Formula; Space group; experiment; Theory; Calculated bandgap energy [eV]
rock salt calcium monoselenide; Fm-3m; band gap 3.85 eV; HSE06; 3.0